Computed values

| Compound | Space group | Case | Theory | Volume [Å³/atom] | experiment |
|---|---|---|---|---|---|
| copper telluride CuTe | No. 225 | - | SevenNet-l3i5 (machine-learned potential) | 20.6 | CuTe (Pmmn): volume 21.37 Å³/atom (diffraction) |
| W$_{2}$Mo$_{2}$SSe$_{7}$ | No. 6 | +4.5% isotropic strain within the (001) plane | r2SCAN+D3(BJ) | 21.6 | - |
| niobium nitride NbN | No. 186 | - | PET-OMat-S (machine-learned potential) | 13.4 | NbN (Fm-3m): volume 10.57 Å³/atom (diffraction) |
| strontium titanium niobium oxide Sr$_{2}$TiNbO$_{6}$ | No. 123 | +3% isotropic strain within the (001) plane | PBEsol | 13.0 | - |
| CSiO4 | F-43m | - | PBEsol | 13.4 | - |
| titanium oxide TiO$_{2}$ | No. 180 | - | AM05 | 19.8 | TiO2 (P42/mnm): volume 10.40 Å³/atom (diffraction) |
| ScSnSe$_{2}$I | No. 119 | under uniaxial strain of +3% in the [001] direction | revPBE | 35.8 | - |
| ScAlO3 | C2/c | at 12 GPa | rigid-ion Morse (force field) | 9.3 | ScAlO3 (Pnma) at ambient pressure: volume 9.30 Å³/atom (293 K, diffraction) |
| HfZr2Si3C6 | P31m | - | MACE-MPA-0 (machine-learned potential) | 13.3 | - |
| GaAl6N7 | R3m | at 5 GPa | SevenNet-l3i5+D3(BJ) (machine-learned potential) | 10.3 | - |
| Zr-Co-Ni-Tl compound Zr$_{9}$CoNi$_{6}$Tl$_{14}$ | No. 225 | - | PBE | 21.0 | - |
| indium gallium nitride InGa$_{3}$N$_{4}$ | No. 8 | +0.5% isotropic strain within the (100) plane | GFN1-xTB (tight binding) | 14.0 | - |
| In$_{2}$GeSnO$_{7}$ | No. 8 | - | PBEsol | 13.8 | - |
| scandium gallium aluminum oxide Sc$_{2}$GaAlO$_{6}$ | No. 187 | -2.4% isotropic strain within the (0001) plane | SevenNet-l3i5 (machine-learned potential) | 10.7 | - |
| hafnium zirconium oxide HfZrO$_{4}$ | No. 115 | -1.5% isotropic strain within the (001) plane | PBE | 11.1 | - |
| Fe-Pt-Ni compound FePtNi$_{2}$ | No. 65 | - | PBEsol | 12.0 | - |
| copper gallium tungsten oxide CuGaW$_{2}$O$_{8}$ | No. 3 | +0.5% isotropic strain within the (010) plane | PBE | 11.2 | - |
| strontium chloride SrCl$_{2}$ | No. 58 | - | PET-OMAD-S (machine-learned potential) | 32.5 | SrCl2 (Fm-3m): volume 28.23 Å³/atom (diffraction) |
| Ti-Ta compound TiTa | No. 221 | - | PET-OMAD-S (machine-learned potential) | 16.9 | - |
| In2Ga3AlN6 | Pm | +1.5% biaxial strain in the (001) plane | GFN1-xTB (tight binding) | 14.5 | - |
| W-Mo compound WMo$_{6}$ | No. 69 | +0.75% isotropic strain within the (001) plane | r2SCAN+rVV10 | 15.8 | - |
| NbMo | R-3m | - | r2SCAN | 17.2 | - |
| AlGaSe$_{2}$Te | No. 160 | - | PBE+D3(BJ) | 22.9 | - |
| mercury zinc selenide HgZnSe$_{2}$ | No. 156 | P3m1 ordering, 38% unlike pairs | PET-OMAD-S+D3(BJ) (machine-learned potential) | 24.6 | - |
| BaSrRu2O6 | Amm2 | - | PBE | 13.1 | - |
| Er-Y-Ag-Cd compound ErYAgCd | No. 216 | - | PBEsol | 24.0 | - |
| Ta-Al compound TaAl | No. 221 | - | MACE-MPA-0 (machine-learned potential) | 17.0 | - |
| FeTaP$_{2}$I$_{2}$ | No. 187 | - | PBE+D3(BJ) | 20.4 | - |
| 1T-HfSe2 | P-3m1 | - | LDA | 23.3 | - |
| Ba-Pb compound BaPb | No. 63 | - | revPBE | 43.6 | - |
| In$_{2}$AlP$_{2}$As | No. 44 | - | r2SCAN | 24.6 | - |
| platinum palladium silicide PtPd$_{5}$Si$_{3}$ | No. 38 | under uniaxial strain of +2.25% in the [001] direction | SevenNet-0 (machine-learned potential) | 14.7 | - |